First-principles data

HSE06 predicts that chalcopyrite MgSiAs2 (space group I-42d) (-2% biaxial strain in the (110) plane) has a calculated band gap Eg of 1.68 eV. In the lab, unstrained MgSiAs2 (I-42d) shows a band gap of 1.83 eV. LDA gives Hf3Bi (space group Pm-3n) (on the lattice of Nb3Bi) a calculated band gap Eg of 0.00 eV. HISS predicts that SrPdAl3 (space group I4mm) has a calculated band gap Eg of 0.00 eV. HSE06+D3(BJ) gives HfTi2Te6 (space group P-31m) (-1% biaxial strain in the (0001) plane) a calculated band gap Eg of 0.00 eV.